crystal, space group, case, measured, method, remark, theoretical electronic band gap [eV]
Ag2BiS3 (silver bismuth sulfide), #14, -, -, PBE, -, 0.4
GeS2Se6Sn3, #164, -, -, PBE0@PBE, -, 1.2
tausonite (strontium titanate), -, -, band gap = 3.2 eV (298 K), PBEsol, -, 1.8
MgSnO2 (magnesium tin oxide), #107, -, -, LDA+U, -, 1.8
ClLiO4, -, two-dimensional (2D) nanosheet, -, PBE0@PBE, -, 8.8
β-Fe2O5P, #141, -0.5% uniaxial strain parallel to [110], -, r2SCAN, -, 0.0
HfZr2GeO8, Amm2, at 3 GPa, -, PBEsol, -, 2.6
TlAlSe2 (thallium aluminum selenide), #140, "biaxially strained by +2.25% in the (100) plane, cell otherwise fixed", -, GW (G0W0 from PBE), -, 1.3
As4OSe4Te, Cm, -, -, PBE, -, 0.0
MgSc2C2 (magnesium scandium carbide), #187, -, -, HSE06, -, 0.7
S3SeTe2Zn6, #156, -, -, HSEsol, -, 1.3
HgZn2Sn3P6, P-4m2, -1% biaxial strain in the (110) plane, -, PBE, -, 0.0
tungsten diselenide, -, two-dimensional (2D) nanosheet, -, HSE06@PBE, -, 2.1
Al2PSb, P-4m2, -, -, PBEsol, -, 0.5
ZrNbN2 (zirconium niobium nitride), #187, under biaxial strain of +3% in the (0001) plane, -, r2SCAN, -, 0.0
TaWS4 (tantalum tungsten sulfide), #8, -, -, optB86b-vdW, -, 0.0
CuPt-ordered InGaAs2, R3m, +1.2% biaxial strain in the (0001) plane, "unstrained Ga0.5In0.5As (alloy, F-43m): band gap = 0.75 eV", RPBE, doubtful: the gap is so narrow that the bands may be crossed or inverted, 0.1
Sc5GaN6 (scandium gallium nitride), #12, -, -, r2SCAN, -, 0.7
tantalum carbide, #194, -, -, PBE, -, 0.0
molybdenum sulfide selenide, #164, under biaxial strain of +1.6% in the (0001) plane, "MoSeS (P3m1): optical gap = 1.78 eV (film, 1 layer, 0 K, photoluminescence of the neutral exciton)", HSE06@PBE, -, 0.7
PtLiSi (platinum lithium silicide), #216, under biaxial strain of +1% in the (001) plane, -, AM05, -, 0.0
Ge2N2O, #36, "biaxially strained by +1.5% in the (001) plane, cell otherwise fixed", -, PW91, -, 2.2
MgZnO2 (magnesium zinc oxide), #51, -, Mg0.5Zn0.5O (alloy): band gap = 4.5 eV (film), GLLB-SC, -, 3.6
Ti-Ta-Ni-Al compound Ti2TaNi2Al11, #99, under biaxial strain of +3% in the (100) plane, -, PBEsol, -, 0.0